DFT results

Formula & Symmetry & Case & Method & Remark & Result & measured \\
\hline
Ag$_2$In$_2$Se$_3$S & #5 & - & HSE06+D3 & - & calculated E$_g$ 1.16 eV & - \\
rhombohedral Sb2Se3 & R-3m & - & HSE06 & - & calculated direct gap E$_g$^dir 0.38 eV & Sb2Se3 (Pnma): smallest direct gap 1.22 eV \\
Lu$_6$ScIn$_5$O$_{18}$ & #8 & - & r2SCANh & - & calculated direct gap E$_g$^dir 3.57 eV; calculated band-gap energy (incl. SOC) 3.39 eV; ρ$_{calc}$ 8.11 g cm⁻³; decomposition energy ΔE$_d$ (compound minus competing phases) 33 meV atom⁻¹ & - \\
double perovskite Ba$_2$ZnMoO$_6$ & - & (110) surface & r2SCAN+rVV10 & about 1.2 eV less on a face of like energy & semilocal EA 3.68 eV; ionisation energy I at the semilocal level 6.22 eV & - \\
Zr2N & Pmmn & - & r²SCAN & - & shear modulus G 54 GPa; tensile modulus 145 GPa & - \\
brannerite-type ZnV$_2$O$_6$ & #12 & - & r2SCAN+U & - & B$_0$ 62 GPa & bulk modulus 129 GPa (monoclinic ambient phase, 300 K, high-pressure synchrotron powder XRD) \\
Sc$_2$W$_3$Si$_4$ & #62 & - & r²SCAN & - & ρ$_{calc}$ 8.98 g cm⁻³; decomposition energy ΔE$_d$ (compound minus competing phases) -66 meV atom⁻¹; crystal binding energy relative to isolated atoms 6.23 eV per atom; D(E$_F$) 0.30 per eV per atom & - \\
Sr16Cu7CrO28 & P1 & - & r2SCAN+U & - & B$_0$ 102 GPa & - \\
Sr$_2$MnSn$_2$O$_8$ & #12 & (31$\bar{1}$) surface & r2SCAN+rVV10 & - & E$_{surf}$ 1.02 J m⁻² & - \\
K$_2$RuONBr$_5$ & #62 & neutral ruthenium-site vacancy (VRu), Ru-rich & r2SCAN+rVV10 & - & E$_{form}$ 4.36 eV & - \\
La$_{11}$Ga$_{20}$SbO$_{48}$ & #22 & (100) surface & r²SCAN & - & E$_{surf}$ 1.18 J m⁻² & - \\
V$_2$Cu & #11 & (010) surface & r²SCAN & - & workfunction 4.79 eV & - \\